Q: What does HSE06 give for TaCr2 (Fd-3m) (remark: without LO-TO splitting)?
A: The top zone-centre optical mode is 417 1/cm.

Q: What does PBEsol give for La₆Sb₂Se₃S (C2) (remark: without LO-TO splitting)?
A: The top zone-centre optical mode is 227 1/cm.

Task: estimate the HSE06 result for L12 Mn₃Ge (uniaxial strain ε = +2.4% along [001]) (remark: doubtful; without LO-TO splitting).
Answer: top zone-centre optical mode 225 1/cm

Task: estimate the r2SCAN result for Zr₂Pt₂GaSb (I-42d) (uniaxial strain ε = +0.8% along [110]) (remark: without LO-TO splitting).
Answer: top zone-centre optical mode 234 1/cm

Q: What does HSE06 give for GeSn4C (Cm) (remark: without LO-TO splitting)?
A: The top zone-centre optical mode is 615 1/cm.

Q: What does rVV10 give for epsilon-indium(II) selenide (under +2.25% shear between [1-100] and [0001]) (remark: without LO-TO splitting)?
A: The top zone-centre optical mode is 211 1/cm.
Measurements on unstrained InSe (P-6m2) find a highest zone-centre phonon of 226 cm⁻¹ (Raman scattering).

Q: What does PBEsol give for YGa2Si2 (P-3m1) (remark: without LO-TO splitting)?
A: The top zone-centre optical mode is 332 1/cm.

Q: What does r2SCAN give for KBaAgVSe₄ (I-4) (remark: without LO-TO splitting)?
A: The top zone-centre optical mode is 321 1/cm.

Q: What does r²SCAN+D3(BJ) give for zirconium(IV) telluride (R-3m) (uniaxial strain ε = -1.2% along [11-20]) (remark: without LO-TO splitting)?
A: The top zone-centre optical mode is 217 1/cm.

Q: What does PET-OMat-S (machine-learned potential) give for Ag₂Ga₂S₃Te (C2) (ε_biax = +1.5% in the (010) plane) (remark: without LO-TO splitting)?
A: The top zone-centre optical mode is 310 1/cm.

Q: What does MACE-MPA-0 (machine-learned potential) give for Al₂ZrO₅ (Cmcm) (remark: without LO-TO splitting)?
A: The top zone-centre optical mode is 816 1/cm.

Q: What does PBEsol give for CaTl₂I₄ (C2/m) (-3.6% strain along the [010] axis, no transverse cell relaxation) (remark: without LO-TO splitting)?
A: The top zone-centre optical mode is 195 1/cm.

Q: What does PBEsol give for ScPtCd (I4mm) (remark: without LO-TO splitting)?
A: The top zone-centre optical mode is 256 1/cm.

Task: estimate the r2SCAN result for MgSn₂ (R-3m) (remark: without LO-TO splitting).
Answer: top zone-centre optical mode 219 1/cm

Q: What does BEEF-vdW give for HgZn₃S₂Se₂ (Pmm2) (remark: without LO-TO splitting)?
A: The top zone-centre optical mode is 287 1/cm.

Task: estimate the PBEsol result for Sc₂PSe (P4/mmm) (remark: without LO-TO splitting).
Answer: top zone-centre optical mode 311 1/cm

Task: estimate the r2SCAN result for PdPbF6 (R-3) (-1% biaxial strain in the (0001) plane) (remark: without LO-TO splitting).
Answer: top zone-centre optical mode 563 1/cm

Task: estimate the PBEsol result for BaCa₃Zn₄Ge₄ (C2/m) (uniaxial strain ε = -0.8% along [001]) (remark: without LO-TO splitting).
Answer: top zone-centre optical mode 240 1/cm

Q: What does PBEsol give for Cs₃Li₃Bi₂ (R-3m) (remark: without LO-TO splitting)?
A: The top zone-centre optical mode is 416 1/cm.

Task: estimate the HSE06 result for cubic trivanadium silicide (uniaxial strain ε = -0.8% along [111]) (remark: without LO-TO splitting).
Answer: top zone-centre optical mode 353 1/cm

Task: estimate the r2SCAN result for CaYAu₂Ge₂ (P-3m1) (remark: without LO-TO splitting).
Answer: top zone-centre optical mode 203 1/cm

Q: What does HSE06 give for WMoIrCo (Pmmm) (remark: doubtful: a missing or small moment may come from starting with too little spin, or none; without LO-TO splitting)?
A: The top zone-centre optical mode is 241 1/cm.

Task: estimate the PBEsol result for cobalt monosilicide (Immm) (under +2.25% shear between [010] and [001]) (remark: without LO-TO splitting).
Answer: top zone-centre optical mode 522 1/cm
Experimentally, unstrained CoSi (B20 cubic, P213) has a highest zone-centre phonon of 423.4 cm⁻¹ (single crystal, 40 K, inelastic neutron scattering).

Q: What does r2SCAN give for hafnium monosulfide (I4₁md) (ε_biax = -2% in the (001) plane) (remark: without LO-TO splitting)?
A: The top zone-centre optical mode is 366 1/cm.